Calculated properties

Task: estimate the r2SCAN+rVV10 result for Tl2CdGeS4 [I-42m].
Answer: net magnetic moment μ 0.00 μB/atom

Q: What does r2SCAN give for Li2W2P3Cl [R-3m]?
A: The bulk elastic modulus is 90 GPa.

Task: estimate the r2SCAN result for lithium tetrafluoroborate [C2221].
Answer: cell volume per atom 12.9 A^3/atom
Measurements on LiBF4 (P3121) find a volume of 12.67 Å³/atom (200 K, diffraction).

Task: estimate the HSE06 result for V3O5 [P2/c].
Answer: maximum local magnetic moment 1.49 μ_B, magnetic polarization J 0.14 T and FM stabilisation energy against the most favourable competing order -4 meV per magnetic atom
When it is measured, the ordered moment is 1.05 μB (for V, 1.5 K, neutron powder diffraction).

Q: What does r2SCAN give for NiPdH2 [P4/mmm]?
A: The net magnetic moment μ is 0.00 μB/atom.

Task: estimate the r2SCAN+rVV10 result for Cs2CuCl4 [Pnma].
Answer: cell volume per atom 31.6 A^3/atom
Measurements on it find a volume of 32.85 Å³/atom (diffraction).

Task: estimate the HSE06 result for alpha-sodium hydroxide [Cmcm].
Answer: calculated band-gap energy 4.97 eV

Q: What does r2SCAN give for SrCuN [P42/mmc]?
A: The crystal density is 5.28 g/cm³, the E_compound − E_competing phases is 28 meV atom⁻¹ and the DOS at the Fermi level is 0.018 per eV per atom.

Task: estimate the HISS result for YHfF7 [Ama2].
Answer: calculated bandgap energy Eg from HISS 10.35 eV and calculated HISS minimum direct gap minus fundamental gap 0.00 eV

Q: What does HSE06 give for KCd4Sb3 [R-3m]?
A: The calculated lowest direct bandgap is 0.06 eV.

Q: What does r2SCAN give for V6FeP [I4/mmm]?
A: The maximum local magnetic moment is 2.19 μ_B, the magnetic polarization J is 0.08 T, the Fermi-level spin polarization magnitude is 28 % and the FM stabilisation energy against the most favourable competing order is 13 meV per magnetic atom.

Task: estimate the GW (G₀W₀@r2SCAN) result for KHCO3 [P-1] (start: r²SCAN).
Answer: calculated band-gap energy 9.00 eV

Q: What does r2SCAN give for Pd3Pt3Sn2Si [P-62m]?
A: The shear elastic modulus is 49.6 GPa and the E-modulus is 136 GPa.

Task: estimate the r2SCAN result for LiPtAs [Cmcm].
Answer: cell volume per atom 16.9 A^3/atom

Task: estimate the HSE06 result for LiLaO [P4/nmm].
Answer: calculated band-gap energy 0.00 eV

Task: estimate the PBE result for Mg2Ir5BeB2 [P4/mbm].
Answer: crystal density 13.90 g/cm³, E_compound − E_competing phases -62 meV atom⁻¹, atomization energy per atom 6.09 eV atom⁻¹ and DOS at the Fermi level 0.42 per eV per atom

Task: estimate the r2SCAN+U result for trivanadium heptoxide [P1].
Answer: crystal density 3.78 g/cm³ and E_compound − E_competing phases 81 meV atom⁻¹
When V3O7 (C2/c) is measured, the density is 3.46 g/cm³ (single crystal, macroscopic density).

Q: What does r2SCAN give for RaNiIO6 [P312]?
A: The E_f is -1.27 eV atom⁻¹.

Q: What does PBE give for BaSr2Mg3Ge3 [P21/m]?
A: The cell volume per atom is 27.3 A^3/atom.

Q: What does r2SCAN+U give for LiNiFeO3 [C2/m]?
A: The net magnetic moment μ is 0.00 μB/atom.

Q: What does r2SCAN+rVV10 give for RbAuI2 [I-42m]?
A: The calculated lowest direct bandgap is 2.88 eV.

Task: estimate the r2SCAN result for Li2NiMn2O6 [C2/m].
Answer: E_f -1.99 eV atom⁻¹

Q: What does r2SCAN give for TiMnCu2Sn2 [P3m1]?
A: The E_f is -0.13 eV atom⁻¹.

Q: What does G₀W₀@r2SCAN give for TlSe-type TlInS2 [I4/mcm] (start: r²SCAN)?
A: The minimum direct gap from r²SCAN-based G₀W₀ is 1.98 eV and the difference between the direct and fundamental band gaps (G0W0 from r2SCAN) is 0.00 eV.
Experimentally, TlInS2 (layered, C2/c) has a smallest direct gap of 2.58 eV (10 K, absorption and reflection spectroscopy).

Q: What does r2SCAN give for BaFe2(PO4)2 [C2]?
A: The cell volume per atom is 14.4 A^3/atom.

Q: What does r2SCAN+D4 give for C2H4OBr2 [P-1] (spin polarization neglected)?
A: The cell volume per atom is 13.6 A^3/atom.

Q: What does r2SCAN give for Gd6FeTe2 [P-62m]?
A: The E_f is -0.70 eV atom⁻¹.

Task: estimate the PBE force theorem, mean field result for Fe2Co4AlSi [P4/mmm] (transition: Curie).
Answer: TC (MFA, magnetic force theorem) 1529 K

Task: estimate the r2SCAN+rVV10 result for K2CdSnTe4 [I-42m].
Answer: crystal density 5.03 g/cm³, E_compound − E_competing phases -28 meV atom⁻¹ and atomization energy per atom 2.87 eV atom⁻¹

Task: estimate the PBE result for SrFeF4 [I4/mcm].
Answer: maximum local magnetic moment 3.35 μ_B, magnetic polarization J 0.00 T and FM stabilisation energy against the most favourable competing order -1 meV per magnetic atom

Task: estimate the r2SCAN result for Ta6Co16Si7 [Fm-3m].
Answer: E_f -0.48 eV atom⁻¹

Task: estimate the r2SCAN+U result for SrFeSi2O6 [Cmcm].
Answer: maximum local magnetic moment 3.43 μ_B, magnetic polarization J 0.00 T and FM stabilisation energy against the most favourable competing order -3 meV per magnetic atom